Calculated properties

crystal; space group; case; method; remark; result; experiment
HgMgTe5Zn3; #160; -; DFT-r2SCAN; -; conduction-band effective mass 0.10 m_0; -
Be2SSe; #115; at a pressure of 4.5 GPa; DFT-r2SCAN; -; cell volume per atom 15.1 Å3/atom; -
Ca2MgSe3; Immm; -; DFT-PBEsol; -; theoretical Eg 2.12 eV; -
Al3PSb2; Imm2; -; PET-OMat-S (machine-learned potential); -; "average κL at 300 K 29.50 W/(m·K); mean κ_lat of the monoisotopic crystal at T = 300 K 30.18 W/(m·K)"; -
KCl3; R-3m; -; DFT (LDA); -; cell volume per atom 35.0 Å3/atom; -
LaTiAu2Zn; I-4m2; -; r2SCAN+rVV10; -; ΔHf -0.52 eV atom⁻¹; -
Al3As4In; #215; at a pressure of 3 GPa; BLYP; doubtful; static dielectric constant ε0 12.7; -
BaGe2NiSn; #107; -; DFT-PBEsol; without LO-TO splitting; maximum zone-center phonon frequency (no LO-TO splitting) 207 cm-1; -
InNi3; #139; -; DFT-r2SCAN; -; "ρph(300 K) in the ab plane 11.83 micro-ohm cm; phonon-limited resistivity along the c axis at 300 K 7.245 micro-ohm cm; electron-phonon coupling parameter 0.162; electronic MFP λe (T = 300 K) 11.25 nm"; InNi3 (P63/mmc): resistivity = 201 μΩ cm (film, 90 nm, in the basal plane, 300 K), resistivity = 142 μΩ cm (film, 20 nm, in the basal plane, 300 K)
NbMoSSe3; P3m1; -; HSE06+D3(BJ); -; cell volume per atom 19.0 Å3/atom; -
AgAl3; #47; in the unit cell of NiAl3; DFT-HSE06; -; theoretical Eg 0.00 eV; -
CoCuTi; #63; -; DFT-PBEsol; without LO-TO splitting; maximum zone-center phonon frequency (no LO-TO splitting) 308 cm-1; -
AsLu2O8P; #119; -; DFT-r2SCAN; -; cell volume per atom 12.1 Å3/atom; -
CuMgO2; #67; +3% [010] uniaxial strain; DFT-r2SCAN; -; "a-axis lattice constant 5.956 Å; unit-cell edge length b 8.470 Å; c-axis lattice parameter 2.989 Å; calculated density 5.280 g/cc; avg. NN distance rNN 2.029 Å; largest Cu–ligand distance in the first coordination shell 2.118 Å"; -
AsLuO8PY; #119; -; r2SCAN+D3(BJ); -; static dielectric constant ε0 9.2; -
B3W2; #44; -; DFT-PBEsol; -; lowest optical phonon frequency at Γ (imaginary shown as negative) 146.4 cm-1; -